r2SCAN+rVV10 predicts that Sn3As2Te2S4 (R-3m, No. 166) has a formation enthalpy of -0.3 eV atom⁻¹.

an optimally tuned hybrid with spin-orbit coupling gives CsCuHfSe3 (Cmcm) a theoretical bandgap energy of 1.5 eV. Measurements on CsCuHfSe3 (Cmcm) find a band gap of 1.2 eV (powder, diffuse reflectance).

r2SCAN+U predicts that the (131) surface of Ti11RuO24 (C222) (on: cation) has an adsorption energy E_ads of H2O on a surface metal or metalloid cation of -1.41 eV, an adsorption energy E_ads of NH3 on a surface metal or metalloid cation of -1.96 eV and an E_ads(H2O) − E_ads(NH3) on a metal or metalloid ion of 0.55 eV.

r2SCAN+rVV10 gives the (11-25) surface plane of In3W2Se7 (P-6, No. 174) (remark: may be polar) a surface energy σ of 0.7 J/m2.

DFT (r2SCAN) gives Hf2TaN3 (P-3m1, No. 164) a bulk modulus B0 of 304 GPa.

DFT (r2SCAN) gives TiAlGe (Cmcm, No. 63) a net magnetization of 0.0 Bohr magnetons per atom.

DFT (r2SCAN) gives Zr4Tl2C3 (P-3m1, No. 164) a formation enthalpy of -0.7 eV atom⁻¹.

r2SCAN+rVV10 gives Be8Se9 (C2, No. 5) a formation enthalpy of -0.8 eV atom⁻¹.

DFT (r2SCAN) gives copper(I) perrhenate (P3_121, No. 152) a net magnetization of 0.0 Bohr magnetons per atom.

G0W0 with spin-orbit coupling predicts that CsBa2AgHg2Te2Se2F2 (Cm, No. 8) has a theoretical bandgap energy of 2.3 eV.

r2SCAN+U predicts that Y8BiMn7O24 (P-1, No. 2) has a formation enthalpy of -2.9 eV atom⁻¹.

r2SCAN+rVV10 gives BaAc2GeSe2 (P63/mmc) a theoretical minimum direct energy gap of 0.21 eV.

DFT (r2SCAN) gives Ba2Sc2O5 (Pbcm, No. 57) a bulk modulus B0 of 108 GPa.

the study of adsorption in HSE06 (starting from r2SCAN's structures) gives the (001) surface of ZrAgIn (Pnma) a H adsorption energy (HSE06) of -0.23 eV, an energy of adsorption of OH from the Heyd–Scuseria–Ernzerhof (HSE06) functional of 0.01 eV and a HSE06 adsorption energy of H relative to that of OH of -0.25 eV.

hybrid DFT (HSE06) predicts that ScIn(BO3)2 (R-3, No. 148) has a theoretical minimum direct energy gap of 6.29 eV.

hybrid DFT (HSE06) gives TiGe2O6 (P42/mnm) a theoretical minimum direct energy gap of 3.31 eV, a theoretical Eg^SOC of 3.31 eV, a mass per unit volume of 5.54 g/cm3 and a decomposition energy (negative if stable) of 39 meV atom⁻¹.